Compound, Symmetry, Case, Functional, Remark, Result, experiment
Ba2MnNiO6, "P4/mmm, tetragonal", -, SCAN, doubtful: it includes the strain energy of another functional's geometry, heat of formation -2.1 eV/atom, -
AuGaTe2, "P-6m2, hexagonal", -, r2SCAN meta-GGA, doubtful: it includes the strain energy of another functional's geometry, heat of formation 0.0 eV/atom, -
GaAlNSb, "Pmm2, orthorhombic", -, DFT (PBE), -, ρ 5.095 g/cm³; nearest-neighbor distance averaged over all atoms 2.159 Å; a-axis length 3.295 Å; lattice constant b 4.024 Å; lattice parameter c 5.713 Å; mean distance between the antimony site and the 4 closest atoms 2.720 Å, -
MgSnO2, P4mm, at 4 GPa, DFT-LDA, -, effective mass of electrons 0.45 mₑ, -
chalcopyrite copper indium sulfide, "I-42d, tetragonal", +2% biaxial strain in the (001) plane, DFT (PBE), -, V/N 22 Å3/atom, unstrained CuInS2 (I-42d): volume 21.20 Å³/atom (diffraction)
In4PAs3, P-43m, -0.8% uniaxial strain along [111], HSE06 hybrid DFT, -, calculated lowest direct band-gap energy E_dir 0.418 eV, -
NbS2Cl2, "C2/m, monoclinic", -1.6% uniaxial strain along [100], HSE06@PBE, -, calculated lowest direct band-gap energy E_dir 2.325 eV, -
ScInAl2O6, "P-3m1, trigonal", at 6 GPa, GW (G0W0 from PBE), -, calculated lowest direct band-gap energy E_dir 5.202 eV, -
Ti3InN4, Pm-3m, -, SevenNet-l3i5 (machine-learned potential), -, G_Hill 116.5 GPa; polycrystalline Young's modulus (Hill) 307.0 GPa; elastic stiffness coefficient c11 473.0 GPa; elastic stiffness coefficient c12 183.6 GPa; elastic stiffness coefficient c44 100.8 GPa; Poisson's ratio (Voigt–Reuss–Hill average) 0.317, -
W4S7Se, "P3m1, trigonal", -, PBE+D3(BJ), -, effective mass of electrons 0.55 mₑ, -
ScB2As3, "P-3m1, trigonal", -, DFT-LDA, -, density of electronic states g(E) within roughly 0.4 eV on either side of the Fermi level 0.515 states/eV per atom, -
CSi3, "P3m1, trigonal", -1% biaxial strain in the (0001) plane, r2SCAN+rVV10, -, density of electronic states g(E) within roughly 0.2 eV on either side of the Fermi level 0.162 states/eV per atom, -